Simulation summary

formula & space group & system & theory & remark & result & measured \\
\hline
ZnHgCd$_{2}$Te$_{4}$ & Cm & - & HSE06 & - & formation enthalpy -0.51 eV/atom & - \\
MoMnNb$_{2}$Ta$_{8}$ & I4/mmm & - & PBEsol & - & N(E) within ~0.4 eV of E$_{F}$ 1.044 states/eV per atom & - \\
HfCuIr2Co2Al2 & P-4m2 & +3% biaxial strain in the (001) plane & LDA & - & N(E) within ~0.2 eV of E$_{F}$ 0.440 states/eV per atom & - \\
C$_{3}$HClTe$_{3}$ & P2$_{1}$/c & - & r2SCAN+D3(BJ) & - & volume per atom 23.0 Å^3/atom & - \\
PtVS$_{3}$Se & Pm & - & r2SCAN+rVV10 & - & average distance from the V site to its 6 nearest neighbors 2.415 angstrom & - \\
Co$_{2}$MnSi & Fm$\bar{3}$m & in the unit cell of MnRh$_{2}$Si & r2SCAN & - & Debye characteristic temperature from elastic data 426.1 K & unstrained Co2MnSi (Fm-3m): Debye temperature = 520 K (calorimetric, low-temperature specific heat) \\
Fe6CoPt2Ni & P4mm & - & r2SCAN & - & magnetic moment per atom 2.11 μB/atom & - \\
Co$_{6}$Ta$_{7}$ & R$\bar{3}$m & P = 6 GPa & PET-MAD-S 1.6 (machine-learned potential) & - & volume per atom 13.7 Å^3/atom & - \\
SrAl2O4 & P21 & -1.5% biaxial strain in the (010) plane & revM11 & - & calculated minimum vertical band gap 11.67 eV; median optical excitation energy 19.40 eV & unstrained SrAl2O4 (P21): band gap = 6.5 eV \\
Pt6GaGe & I-42m & +0.8% biaxial strain in the (001) plane & HSE06 & - & N(E) within ~0.2 eV of E$_{F}$ 0.401 states/eV per atom; strain-induced change in total energy 1.208 meV/atom; mean in-plane stress (negative in compression) 1.713 GPa & - \\
GeF$_{4}$ & I$\bar{4}$3m & P = 2 GPa & mBJ & - & strong optical absorption onset E$_{onset}$ at 10 μm⁻¹ 9.867 eV; reflectance at 589 nm 1.548 %; refractive index n (λ = 589 nm) 1.284; Im(ñ) at 589 nm 0.000; refractive index n (λ = 193 nm) 1.328; Im(ñ) at 193 nm 0.000 & - \\
MAX-phase AlTi$_{2}$N & - & +1.5% (11$\bar{2}$0) biaxial strain & MACE-MPA-0 (machine-learned potential) & - & volume per atom 13.5 Å^3/atom & - \\
Pt$_{2}$CoPd & P4/mmm & - & PBEsol & - & m$_{L}$ (most magnetic element) 0.114 Bohr magnetons & - \\
BiIn$_{2}$Sb & P$\bar{4}$m2 & - & RPA@r2SCAN & - & formation enthalpy -0.07 eV/atom & - \\
C$_{6}$N$_{6}$O$_{3}$ & P2$_{1}$ & P = 4 GPa & r2SCAN+D3(BJ) & doubtful & directionally averaged hole effective mass (harmonic mean) 3.125 m_0 & - \\
gittinsite (ZrCaSi$_{2}$O$_{7}$) & - & - & optB86b-vdW & doubtful: it includes the strain energy of another functional's geometry & formation enthalpy -3.29 eV/atom & - \\
ordered Sr$_{0.25}$Ca$_{0.75}$Cu & P3m1 & - & r2SCAN & - & N(E) within ~0.2 eV of E$_{F}$ 0.519 states/eV per atom; G$_{H}$ 13.32 GPa; Hill Young's modulus E$_{H}$ 34.79 GPa; elastic stiffness c11 66.39 GPa; elastic stiffness c12 31.16 GPa; elastic stiffness c13 13.77 GPa & - \\
C$_{18}$H$_{10}$Cl$_{2}$O$_{2}$S$_{2}$ & P$\bar{1}$ & P = 8 GPa & SG4 & - & calculated band gap E$_{g}$ 1.00 eV & C18H10Cl2O2S2 (P-1) at ambient pressure: optical gap = 2.08 eV (295 K, optical spectroscopy) \\
CrBaF$_{6}$ & Fm$\bar{3}$m & - & PBEsol & - & magnetic moment per atom 0.25 μB/atom & - \\
C6H8B2Se4 & P-1 & - & HSE06+D3 & - & volume per atom 14.9 Å^3/atom & - \\
Pt4SiGe3 & Pm & +2% biaxial strain in the (100) plane & revTPSS & - & N(E) within ~0.2 eV of E$_{F}$ 0.292 states/eV per atom & - \\
U$_{2}$Cs$_{2}$O$_{7}$ & C2/m & +2.25% equibiaxial strain in (001), other strain components zero & r2SCAN & - & mean nearest-neighbour distance 2.172 angstrom; shortest O–neighbor distance in the first coordination shell 1.844 angstrom; longest center-to-vertex distance in the O coordination polyhedron 2.352 angstrom & - \\
Cu6MoO8 & Pm-3 & -3.6% uniaxial strain along [110], other dimensions held & SevenNet-0 (machine-learned potential) & - & strain-induced change in total energy 6.786 meV/atom; uniaxial stress (+ tensile, − compressive) -5.320 GPa & - \\
TiMoSSe$_{3}$ & Pm & in the unit cell of HfTiSSe$_{3}$ & TM & - & N(E) within ~0.2 eV of E$_{F}$ 0.562 states/eV per atom; spin polarization around the Fermi energy 45.22 %; maximum local spin moment 1.314 Bohr magnetons & - \\